First-principles data

Q: What does PBEsol give for KRbAl2Se4 in Pm?
A: The electron effective mass is 0.29 electron masses.

Q: What does HSE06 give for Ca2Ag2SeTeF2 in P4mm, #99?
A: The calculated smallest direct gap is 1.804 eV.

Task: estimate the r2SCAN+D3(BJ) result for AgAlO2 in P3m1, #156.
Answer: lowest optical phonon at the zone centre (negative if imaginary) -41.60 cm⁻¹, mean electronic relative permittivity 4.992, long-wavelength refractive index (mean over directions) 2.234 and birefringence (extraordinary less ordinary index) 0.115

Q: What does LDA+SOC give for VO in R-3m?
A: The density of states within about 0.2 eV of the Fermi level is 0.664 states/eV per atom and the mean Fermi velocity is 4.809 10⁵ m/s.

Task: estimate the HSE06 result for ordered Hf0.5Ti0.5SiS4 in I-4m2, #119 (-2.25% uniaxial strain along [100]).
Answer: calculated smallest direct gap 2.067 eV

Q: What does PET-OMAD-S (machine-learned potential) give for Ti2CuPdGa2 in P-6m2 (remark: without LO-TO splitting)?
A: The highest zone-center phonon is 272 cm⁻¹.

Task: estimate the SG4 result for ordered Mg0.75Cd0.25O in Cmmm, #65.
Answer: electron effective mass 0.27 electron masses

Task: estimate the PBEsol result for rutile GeO2 in P42/mnm, #136 (-1.5% biaxial strain in the (110) plane).
Answer: static dielectric constant 13.6
Measurements on unstrained GeO2 (P42/mnm) find a static permittivity of 14.5 (single crystal, in the basal plane, infrared reflectance).

Task: estimate the PBEsol result for MgCu2SiS4 in I-42m (+2.25% biaxial strain in the (001) plane).
Answer: lowest optical phonon at the zone centre (negative if imaginary) 82.49 cm⁻¹, mean electronic relative permittivity 6.978, long-wavelength refractive index (mean over directions) 2.642 and birefringence (extraordinary less ordinary index) 0.035

Q: What does LDA give for CaCu2SiS4 in I-42m (+1.6% uniaxial strain along [100])?
A: The calculated smallest direct gap is 1.923 eV.

Q: What does PBEsol give for Cu2Al in Cmcm, #63?
A: The phonon-limited resistivity at 300 K is 4.7 μΩ cm.

Q: What does HSE06 give for ordered Sn0.5Ge0.5N in I-42d, #122 (on the lattice of ZnGeN2)?
A: The calculated band gap is 0.00 eV.

Task: estimate the GW (G0W0@r2SCAN) result for Pb2AlTaO6 in Fm-3m, #225.
Answer: calculated band gap 3.52 eV

Task: estimate the SevenNet-0 (machine-learned potential) result for CsZn2BO3Cl2 in R32, #155 (-1.5% biaxial strain in the (0001) plane).
Answer: energy relative to the unstrained cell 2.789 meV/atom and mean in-plane stress, positive in tension -1.236 GPa

Task: estimate the MS-B86bl result for Lu2BiSbO6 in R3, #146 (+1% biaxial strain in the (0001) plane) (remark: doubtful).
Answer: volume 17.6 Å³ per atom

Task: estimate the AM05 result for Cu3AuSn2 in P-3m1, #164.
Answer: calculated band gap 0.00 eV

Task: estimate the PBEsol result for FeAuF6 in R-3, #148 (+0.8% biaxial strain in the (10-10) plane).
Answer: largest spin moment on one atom 3.474 μB, energy relative to the unstrained cell 0.284 meV/atom and mean in-plane stress, positive in tension 0.388 GPa

Q: What does HSE06 give for ReTe2 in P-6m2, #187 (remark: doubtful: it includes the strain energy of another functional's geometry)?
A: The formation energy is 0.15 eV per atom.

Task: estimate the HSE06 result for ordered SrSe0.75S0.25 in Pm-3m, #221.
Answer: calculated band gap 3.19 eV

Q: What does r2SCAN give for ScInN2 in P3m1 (-1.5% uniaxial strain along [1-100])?
A: The energy relative to the unstrained cell is 1.558 meV/atom and the uniaxial stress, positive in tension is -2.103 GPa.

Q: What does r2SCAN give for TaN in P-62m (at 8 GPa)?
A: The lowest optical phonon at the zone centre (negative if imaginary) is 152.6 cm⁻¹.

Q: What does vdW-DF-cx give for SbLaO3 in R3m?
A: The formation energy is -2.37 eV per atom.

Q: What does HSE06 give for WHfTaC3 in Imm2, #44?
A: The density of states within about 0.2 eV of the Fermi level is 0.276 states/eV per atom.

Q: What does r2SCAN give for ordered Sn0.5Ge0.5 in P-3m1, #164 (at 1 GPa)?
A: The calculated band gap is 0.00 eV.

Q: What does PBEsol give for MnRuPtAl in F-43m, #216?
A: The magnetic moment is 1.00 μB per atom.

Task: estimate the PBEsol result for B3N2As in I-4m2, #119 (-1.2% uniaxial strain along [001]).
Answer: volume 8.1 Å³ per atom

Q: What does WC give for HfSiC2 in P63mc, #186?
A: The electron effective mass is 0.31 electron masses.

Task: estimate the WC result for TiAlRu2 in C2/m, #12.
Answer: density of states within about 0.4 eV of the Fermi level 0.634 states/eV per atom

Task: estimate the CHGNet 0.3.0 (machine-learned potential) result for Ba2CuAu in P63/mmc (-0.75% uniaxial strain along [1-100]).
Answer: lowest optical phonon at the zone centre (negative if imaginary) 11.19 cm⁻¹

Task: estimate the PBEsol result for Sc2CS in I-42d, #122 (remark: doubtful: the cell is unstable against strain in DFT).
Answer: elastic constant C11 248.7 GPa, elastic constant C12 77.34 GPa, elastic constant C13 52.91 GPa, elastic constant C33 68.19 GPa and elastic constant C44 14.58 GPa

Q: What does PBEsol give for CaPtPb2O6 in Cmmm, #65 (at 7.5 GPa)?
A: The volume is 13.4 Å³ per atom.

Q: What does HSE06 give for MgSc2Cd in Fm-3m?
A: The volume is 22.5 Å³ per atom.